PBEsol gives the (110) surface of rock-salt RbBr (Fm-3m) (9.7 Å film) a theoretical min. direct gap of 3.830 eV. In the lab, bulk RbBr (Fm-3m) shows an optical gap of 6.6 eV (lowest absorption peak).

revPBE gives tetragonal HfO₂ (remark: doubtful: it includes the strain energy of another functional's geometry) a formation energy from the elements of -3.3 eV/atom. In the lab, HfO2 (phase not stated) shows a formation enthalpy of -1120 kJ/mol, or -3.87 eV/atom (298 K).

PBE gives a copper-for-nickel substitution (next to 6 Al and 7 Ni) in orthorhombic Ni₅Al₃ (Cmmm) (-2% equibiaxial strain parallel to (001), a {110} plane of the underlying tetragonal lattice, Cu doping level 5%) a density of states within about 0.4 eV of the Fermi energy of 0.501 states/eV per atom.

SCAN predicts that the (100) surface of B3Sb2As (Imm2) (7.2 Å film) has an electron affinity χ of 4.6 eV.

PBEsol predicts that the (0001) facet of β-Si₃N₄ (d_slab = 5.9 Å) has a theoretical Eg of 2.2 eV. Measurements on bulk Si3N4 (amorphous) find a band gap of 5.0 eV (298 K).

PBEsol+U gives tetragonal BaSrRuO₄ (I4mm) a density of states within about 0.4 eV of the Fermi energy of 0.524 states/eV per atom.

PBEsol gives a tin-for-indium substitution (site 2 of 6) in trigonal In₆N₅P (P3m1) (site fraction 1/24) a density of states within about 0.4 eV of the Fermi energy of 0.088 states/eV per atom.

r2SCAN+rVV10 gives a platinum-for-rhodium substitution in cubic CaRh₂ (Fd3̄m) (site fraction 1/16) a substitution energy of -1.1 eV.

PBEsol predicts that the (0001) facet of hexagonal Co₃Ir (P6₃/mmc) (d_slab = 8.2 Å) has a density of states within about 0.2 eV of the Fermi energy of 1.351 states/eV per atom, a DOS spin polarization near EF of -25.80 % and a maximum local spin moment of 1.754 μB.

PBE gives a 2D sheet of monoclinic AgInI₄ (P2/m) (1 ML) (remark: doubtful: it includes the strain energy of another functional's geometry) a formation energy from the elements of -0.5 eV/atom.

rev-vdW-DF2 gives a 2D sheet of orthorhombic Ge₂NCl (Pmn2₁) (1 ML) an electron affinity χ of 4.7 eV.

PBEsol gives monoclinic NaLi₂Rh₃O₆ (C2/m) a highest zone-center phonon frequency of the computed cell of 569.7 cm-1 and an excess enthalpy over a mechanical mixture of R3̄m NaRhO₂ and R3̄m LiRhO₂ of 15.85 meV atom⁻¹.

r²SCAN predicts that the (112̄0) facet of rhombohedral InAlO₃ (R3m) (d_slab = 9.7 Å) has an electron affinity χ of 4.0 eV.

LDA gives trigonal ordered Mg₀.₅Cd₀.₂₅Zn₀.₂₅O (P3m1) a lowest ω_opt(Γ) (< 0 if imaginary) of 54.04 cm-1.

PBEsol gives the (101̄0) facet of hcp Co (P6₃/mmc) (d_slab = 8.5 Å) a theoretical Eg of 0.0 eV. Measurements on bulk Co (P63/mmc) find a band gap of 0 eV (a metal, no gap).

PBEsol gives the (0001) facet of alpha-quartz SiO₂ (P3₂21) (d_slab = 5.4 Å) an electron affinity χ of 4.7 eV. Measurements on SiO2 (amorphous) find an electron affinity of 0.9 eV (300 K, approximate).